Simulation summary

compound & symmetry & system & functional & remark & static ε_r & experimental value \\
\hline
cubic BaZrO3 & Pm-3m, #221 & -0.5% uniaxial strain along [111] & GGA-PBE & doubtful & 64.7 & unstrained BaZrO3 (perovskite, Pm-3m): static permittivity = 43 (298 K) \\
GaInO3 & R3c, #161 & - & GGA-PBEsol & - & 14.9 & - \\
Mg4SnSiO8 & F-43m, #216 & - & GGA-PBE & - & 10.0 & - \\
Na2MgC2O6 & R-3, #148 & at 5 GPa & r²SCAN & - & 5.8 & - \\
MgZnO2 & R-3m, #166 & -1% uniaxial strain along [0001] & GGA-PBEsol & - & 15.8 & - \\
rock-salt KBr & - & - & GGA-PBEsol & - & 5.2 & static permittivity = 4.78 (bulk) \\
Mg3ZnO4 & Pm-3m, #221 & - & DFT-LDA & - & 12.4 & - \\
AlBNP & P-6m2, #187 & -2.4% biaxial strain in the (0001) plane, other dimensions held & PBE+D3(BJ) & doubtful & 16.5 & - \\
sinoite (Si2N2O) & - & at 5 GPa & GGA-PBE & - & 6.2 & Si2N2O (Cmc21) at ambient pressure: static permittivity = 6.17 (dielectric measurement at 1 MHz) \\
Na2LiAlH6 & Fm-3m, #225 & -1% uniaxial strain along [110] & GGA-PBEsol & - & 11.7 & - \\
Al2PAs & R3m, #160 & - & GGA-PBEsol & - & 11.0 & - \\
low cristobalite (SiO2) & - & +2.4% uniaxial strain along [100] & GGA-PBEsol & - & 4.0 & unstrained SiO2 (cristobalite, P41212): static permittivity = 3.81 (ceramic, microwave frequency) \\
MgV2O6 & C2/m, #12 & at 10 GPa & GGA-PBE & - & 10.5 & - \\
GaAlPAs & Pmm2, #25 & -0.5% biaxial strain in the (001) plane & GGA-PBEsol & - & 12.5 & - \\
KLaTi2O6 & P4/mmm, #123 & -1.2% biaxial strain in the (001) plane & GGA-PBEsol & - & 194.1 & - \\
ilmenite NaSbO3 & - & +2.4% biaxial strain in the (0001) plane & GGA-PBE & - & 8.8 & - \\
Mg3ZnS3Se & Pmm2, #25 & -1% biaxial strain in the (001) plane & GGA-PBEsol & - & 7.4 & - \\
GaAlN2 & P3m1, #156 & +1% biaxial strain in the (0001) plane & GGA-PBEsol & - & 9.6 & - \\
tetragonal ZrO2 & - & +0.75% biaxial strain in the (110) plane & GGA-PBE & - & 127.6 & unstrained ZrO2 (tetragonal, P42/nmc): static permittivity = 26 (ceramic, 298 K, at 100 kHz) \\
hexagonal GaP & - & - & GGA-PBE & doubtful & 12.5 & GaP (cubic, F-43m): static permittivity = 11.11 \\
rutile ZnF2 & P42/mnm, #136 & - & GGA-PBEsol & - & 7.9 & - \\
Al3PAs2 & P3m1 & - & GGA-PBEsol & - & 11.2 & - \\
ZrHfO4 & I-4m2, #119 & +3% biaxial strain in the (001) plane & GGA-PBEsol & - & 17.7 & Hf0.5Zr0.5O2 (alloy, mixed orthorhombic/tetragonal): static permittivity = 61 (298 K, 10 nm ALD film, oxygen-deficient (0.1 s ozone dose), 1 kHz, zero bias, small-signal capacitance) \\
TiO2 & Fd-3m, #227 & - & GGA-PBEsol & - & 7.1 & TiO2 (phase not stated): static permittivity = 85 (ceramic, 298 K) \\